First-principles data

ZrGe3O8 (C222)
functional: MACE-MPA-0 (machine-learned potential)
volume per atom: 11.9 Å3/atom

GeHfN2 (R-3m)
functional: r2SCAN+rVV10
volume per atom: 12.6 Å3/atom

InAlSb2 (P3m1)
functional: DFT (PBE)
volume per atom: 33.5 Å3/atom

zirconium(IV) oxide (ZrO2) (Pca21), +1.2% uniaxial strain along [100]
functional: DFT (PBEsol)
volume per atom: 11.3 Å3/atom
experiment: unstrained ZrO2 (Pca21): volume = 11.28 Å³/atom (diffraction)

Sr3ZrTi2O9 (P4/mmm), +2.4% biaxial strain in the (001) plane
functional: MACE-MPA-0 (machine-learned potential)
volume per atom: 13.6 Å3/atom

HfWC2 (R-3m), +2% uniaxial strain along [1-100]
functional: DFT (PBE)
volume per atom: 11.5 Å3/atom

lithium manganese arsenate (LiMnAsO4) (I-4)
functional: DFT (PBE)
volume per atom: 14.1 Å3/atom

Ga6AlSb7 (R3m), +1.6% uniaxial strain along [0001]
functional: DFT (PBE)
volume per atom: 30.4 Å3/atom

marcasite-type ruthenium diarsenide
functional: DFT (PBE)
volume per atom: 17.2 Å3/atom
experiment: volume = 16.61 Å³/atom (diffraction)

NiAs-type titanium monoarsenide, +1.6% biaxial strain in the (0001) plane
functional: PET-MAD-S 1.6 (machine-learned potential)
volume per atom: 18.1 Å3/atom

Li3La (Fm-3m)
functional: PET-MAD-S 1.6 (machine-learned potential)
volume per atom: 25.4 Å3/atom

Hf5Pt3Si8 (Pm)
functional: rev-vdW-DF2
volume per atom: 16.5 Å3/atom

In4AlSb5 (R3m)
functional: DFT (PBEsol)
volume per atom: 34.4 Å3/atom

NbTiSi2 (Cmmm)
functional: MACE-MPA-0 (machine-learned potential)
volume per atom: 15.2 Å3/atom

hafnium(IV) carbide (HfC) (P63mc), started as P63mc (form 2)
functional: PET-OMAD-S (machine-learned potential)
volume per atom: 15.5 Å3/atom

Ni6Si2Ge (P-6), at 20 GPa
functional: DFT (PBEsol)
volume per atom: 10.1 Å3/atom

W4S3Se5 (P3m1), +0.75% uniaxial strain along [0001]
functional: r2SCAN+D3(BJ)
volume per atom: 19.7 Å3/atom

Cd2Zn2S3Se (P3m1)
functional: SevenNet-0 (machine-learned potential)
volume per atom: 23.9 Å3/atom

ZrTa7C8 (I4/mmm), -2.4% biaxial strain in the (001) plane
functional: DFT (PBEsol)
volume per atom: 10.7 Å3/atom

D022 vanadium trialuminide, +2.4% biaxial strain in the (001) plane
functional: PET-MAD-S 1.6 (machine-learned potential)
volume per atom: 15.0 Å3/atom

wurtzite gallium monophosphide (P63mc)
functional: DFT (PBE)
volume per atom: 20.9 Å3/atom
experiment: GaP (F-43m): volume = 20.24 Å³/atom (diffraction)

Al4SbAs3 (P-43m)
functional: r2SCAN meta-GGA
volume per atom: 24.4 Å3/atom

Re6PbGeC2 (P4/mmm)
functional: DFT (PBEsol)
volume per atom: 13.9 Å3/atom

In2PSb (P3m1), -1.2% biaxial strain in the (10-10) plane
functional: SevenNet-0 (machine-learned potential)
volume per atom: 31.1 Å3/atom